| compound | symmetry | case | functional | remark | computed band gap [eV] | experiment |
|---|---|---|---|---|---|---|
| WMoC | Pnc2 | - | RPBE | - | 0.0 | - |
| cubic BaSnO3 | - | +2.4% biaxial strain in the (110) plane, other dimensions held | DFT (PBEsol) | doubtful: the gap is so narrow that the bands may be crossed or inverted | 0.1 | unstrained BaSnO3 (perovskite, Pm-3m): band gap = 3.1 eV |
| ordered Ga0.75Al0.25N | R-3m | +1.5% biaxial strain in the (0001) plane | PBE+D4 | - | 0.9 | Ga0.75Al0.25N (alloy, amorphous): optical gap = 4.1 eV (film, from transmission cutoff near 300 nm, UV-visible transmission) |
| Sb2Te3 | - | two-dimensional crystal, -1% biaxial strain in its plane | HSE06@PBE | - | 1.1 | - |
| ordered In0.5Al0.5N | P3m1 | +2.25% uniaxial strain along [1-100] | PBE+D3(BJ) | - | 0.9 | In0.5Al0.5N (alloy, wurtzite, P63mc): optical gap = 2.56 eV (film, sputtered on sapphire, degenerate n-type 10^20-10^21 cm-3, Burstein-Moss shifted) |
| ordered NbAs0.5P0.5 | Imm2 | - | PBE+SOC | - | 0.0 | - |
| pyrite-type PdSe2 | - | - | r2SCAN meta-GGA | - | 0.0 | PdSe2 (layered pentagonal, Pbca): band gap = 0.49 eV (300 K, photoconductor spectral response) |
| ScFe5 | P6/mmm | - | DFT (PBE) | - | 0.0 | - |
| ordered Cd0.75Hg0.25Se | P-43m | - | r2SCAN meta-GGA | - | 0.6 | - |
| Zn2Ge2AsP3 | C2 | at 6 GPa | SCAN | - | 1.3 | - |
| LaYNb2O8 | C2 | - | DFT (PBE) | - | 3.6 | - |
| 8H-SiC | - | - | r2SCAN meta-GGA | - | 2.1 | band gap = 2.8 eV (8-layer polytype, optical) |